formula  space group  case  functional  result  experiment
TaNb2Sb3  Imm2  at 6 GPa  r2SCAN  cell length a 3.685 Å; cell parameter along the b axis 3.687 Å; unit-cell parameter c 36.00 Å; ρ 9.944 g/cm³; mean nearest-neighbour distance 2.758 Å; smallest first-neighbour distance of antimony 2.753 Å  -
AlB$_5$P$_5$As  Pm  -  r2SCAN  cell length a 5.840 Å; cell parameter along the b axis 3.323 Å; unit-cell parameter c 8.264 Å; ρ 3.219 g/cm³; mean nearest-neighbour distance 2.013 Å; β angle of the conventional unit cell 90.22 deg  -
MoSi2-type Au$_2$Al  -  -0.8% [110] uniaxial strain  r2SCAN  cell length a 3.335 Å; unit-cell parameter c 8.823 Å; ρ 14.25 g/cm³; mean nearest-neighbour distance 2.719 Å; smallest first-neighbour distance of aluminum 2.719 Å; d$_{max}$ from Al to its first coordination shell 3.335 Å  -
Ga$_2$SSe$_2$  Imm2  -  r2SCAN  cell length a 3.836 Å; cell parameter along the b axis 11.40 Å; unit-cell parameter c 5.562 Å; ρ 4.500 g/cm³; mean nearest-neighbour distance 2.304 Å  -
SrCa3O4  Pm-3m  -  HSE06  cell length a 4.901 Å; ρ 3.834 g/cm³; mean nearest-neighbour distance 2.451 Å  -
In$_2$GaN$_3$  P$\bar{3}$m1  at p = 5 GPa  r2SCAN  cell length a 3.170 Å; unit-cell parameter c 7.798 Å; ρ 8.353 g/cm³; mean nearest-neighbour distance 2.222 Å; smallest first-neighbour distance of indium 2.280 Å; d$_{max}$ from In to its first coordination shell 2.296 Å  -
YPt$_5$Al$_2$  I4/mmm  -  PBEsol  cell length a 4.071 Å; unit-cell parameter c 14.99 Å; ρ 14.95 g/cm³; mean nearest-neighbour distance 2.649 Å  a = 4.075, c = 14.948 Å (polycrystal, Guinier powder X-ray diffraction)
Sn5S2Te3  Cm  +1% biaxial strain in the (001) plane  PBEsol  cell length a 7.524 Å; cell parameter along the b axis 4.344 Å; unit-cell parameter c 17.40 Å; ρ 6.142 g/cm³; mean nearest-neighbour distance 2.915 Å; smallest first-neighbour distance of sulfur 2.793 Å  -
Cd$_2$Sn$_2$AsSb$_3$  C2  +1.5% [100] uniaxial strain  r2SCAN  cell length a 14.42 Å; cell parameter along the b axis 6.435 Å; unit-cell parameter c 6.438 Å; ρ 5.609 g/cm³; mean nearest-neighbour distance 2.727 Å; smallest first-neighbour distance of tin 2.664 Å  -
magnesium cyanamide (MgCN$_2$)  R$\bar{3}$m  at p = 8 GPa  r2SCAN  cell length a 3.155 Å; unit-cell parameter c 14.02 Å; ρ 2.651 g/cm³; mean nearest-neighbour distance 1.449 Å; smallest first-neighbour distance of nitrogen 1.219 Å; d$_{max}$ from N to its first coordination shell 1.219 Å  MgCN2 (R-3m) at ambient pressure: a = 3.273, c = 14.128 Å (powder X-ray diffraction)
Mo$_3$WN$_2$  Pmm2  -  r2SCAN  cell length a 2.876 Å; cell parameter along the b axis 4.191 Å; unit-cell parameter c 5.964 Å; ρ 11.54 g/cm³; mean nearest-neighbour distance 2.118 Å; smallest first-neighbour distance of nitrogen 2.111 Å  -
CaSn$_2$Se$_3$  P$\bar{3}$m1  -  HSE06  cell length a 4.251 Å; unit-cell parameter c 10.47 Å; ρ 5.212 g/cm³; mean nearest-neighbour distance 2.999 Å  -
AlB2-type zirconium diboride  P6/mmm  -  r2SCAN  cell length a 3.167 Å; unit-cell parameter c 3.552 Å; ρ 6.074 g/cm³; mean nearest-neighbour distance 2.069 Å; mean separation ⟨d⟩ between boron and its 3 closest neighbors 1.828 Å  a = 3.167 Å (AlB2 type), density 6 g/cm³ (C32, experimental, not X-ray)
NbCuAg  P6$_3$/mmc  -  r2SCAN  cell length a 4.488 Å; unit-cell parameter c 5.267 Å; ρ 9.555 g/cm³; mean nearest-neighbour distance 2.605 Å  -
Zn$_2$SSe  P3m1  ε$_{biax}$ = -0.5% in the (0001) plane  r2SCAN  cell length a 3.881 Å; unit-cell parameter c 6.428 Å; ρ 4.788 g/cm³; mean nearest-neighbour distance 2.359 Å; smallest first-neighbour distance of selenium 2.416 Å; d$_{max}$ from Se to its first coordination shell 2.455 Å  -
HfTa$_2$N  P4/nmm  at p = 4 GPa  r2SCAN  cell length a 3.270 Å; unit-cell parameter c 11.11 Å; ρ 15.50 g/cm³; mean nearest-neighbour distance 2.301 Å; smallest first-neighbour distance of nitrogen 2.123 Å; d$_{max}$ from N to its first coordination shell 2.313 Å  -